According to PBE0@PBE, Hf3ZrSe8 (C2/m) has a calculated smallest direct gap of 2.077 eV.
At the PBE level, Na7LiO4 (P-43m) shows a formation energy of -1.26 eV per atom.
According to LDA, rutile-type IrO<sub>2</sub> has a density of states within about 0.2 eV of the Fermi level of 0.449 states/eV per atom.
At the rVV10 level, VCr<sub>2</sub>Se<sub>2</sub>Te<sub>4</sub> (C2/m) shows a density of states within about 0.2 eV of the Fermi level of 0.522 states/eV per atom, a spin polarisation near the Fermi level of 51.19 % and a largest spin moment on one atom of 2.524 μB.
According to r2SCAN+rVV10, the HInO<sub>2</sub> (100) surface (Pmn2<sub>1</sub>) (13.3-Å-thick slab) has an electron affinity of 4.43 eV.
At the SevenNet-l3i5+D3(BJ) (machine-learned potential) level, a 2D slab of Sb<sub>2</sub>S<sub>3</sub> (Pnma) (layer count 1) shows a formation energy of -0.25 eV per atom.
According to optB88-vdW, the In<sub>5</sub>P<sub>4</sub>Sb (100) surface (I-4m2) (8.5-Å-thick slab) has an electron affinity of 4.14 eV.
At the mBJ level, SnSi<sub>2</sub>GeO<sub>8</sub> (P-1) shows an electron effective mass of 0.37 electron masses.
At the LDA level, CSi<sub>3</sub> (C2/m) shows a volume of 14.6 Å³ per atom.
According to PBEsol, the Mn<sub>2</sub>SiGe (100) surface (P2<sub>1</sub>) (13.7-Å-thick slab) has a density of states within about 0.2 eV of the Fermi level of 0.631 states/eV per atom, a spin polarisation near the Fermi level of -31.32 % and a largest spin moment on one atom of 2.701 μB.
According to PBEsol, the SnGe<sub>3</sub> (11-20) surface (R3m) (H-capped slab of thickness 8.3 Å) has a calculated band gap of 0.73 eV.
At the RPBE level, a neutral vacancy on the silicon sublattice (next to 6 As, 3 Co and 1 Ni) in CoNiSi<sub>2</sub>As<sub>2</sub> (R3m) (24-atom supercell, referenced to the pure elements) (remark: doubtful: it includes the strain energy of another functional's geometry) shows a formation energy of -0.11 eV.
According to PBE, the (11-20) surface of Pb2SSe (R-3m) (8.5 Å film) has a calculated smallest direct gap of 1.265 eV. Experimentally, bulk PbS0.5Se0.5 (alloy, Fm-3m) has a band gap of 0.33 eV (300 K).
At the r2SCAN+rVV10 level, a 2D slab of Sb<sub>2</sub>Te<sub>3</sub> (R-3m) (layer count 1) (remark: doubtful: it includes the strain energy of another functional's geometry) shows a formation energy of -0.07 eV per atom.
According to PBEsol, O substituting for N (site 2 of 3) in HfTi4N5 (R-3m) (5% O) has a density of states within about 0.4 eV of the Fermi level of 0.384 states/eV per atom.
According to LDA, the PbSnSb<sub>2</sub> (11-20) surface (P-6m2) (10.3-Å-thick slab) has a surface energy of 0.40 J/m².